Er2Mn3Si5 (P4/mnc): theory against experiment

Volume. Calculations give 15.19 Å³/atom with DFT-r2SCAN. In the lab it is 15.05 Å³/atom (diffraction).